Calculated properties

PBEsol run on BaSnO₃ (R3̄) finished: V/N = 16 Å³/atom [experiment: BaSnO3 (Pm-3m): volume = 13.87 Å³/atom (diffraction)]
HSE06 run on Cd₃Sn₂PbAs₃Sb₃ (Cm) finished: V/N = 32 Å³/atom
r2SCAN run on Ca₄Bi₂O (I4/mmm) finished: V/N = 27 Å³/atom
r2SCAN run on VMoPd₄ (P4/mmm) finished: V/N = 15 Å³/atom
HSE06 run on Ta₃W₂Mo₂ (Fmmm) finished: V/N = 17 Å³/atom
SevenNet-0+D3(BJ) (machine-learned potential) run on K₂SrZn₂Se₂S₂ (Cm) finished: V/N = 26 Å³/atom
PBEsol run on Ta₃MoAs₃P (Cm) finished: V/N = 16 Å³/atom
PBEsol run on Sr5V4O15 (P-3m1) finished: V/N = 12 Å³/atom
PET-OMat-S (machine-learned potential) run on MgZn₂Se₂Te (Imm2) finished: V/N = 27 Å³/atom
r2SCAN run on Ni10Au2In3Co (Pmmm) finished: V/N = 13 Å³/atom
r2SCAN run on Hg2ZnTe3 (P3m1) finished: V/N = 33 Å³/atom
PET-MAD-S 1.6 (machine-learned potential) run on BaAgGaGe₂ (I4̄m2) finished: V/N = 23 Å³/atom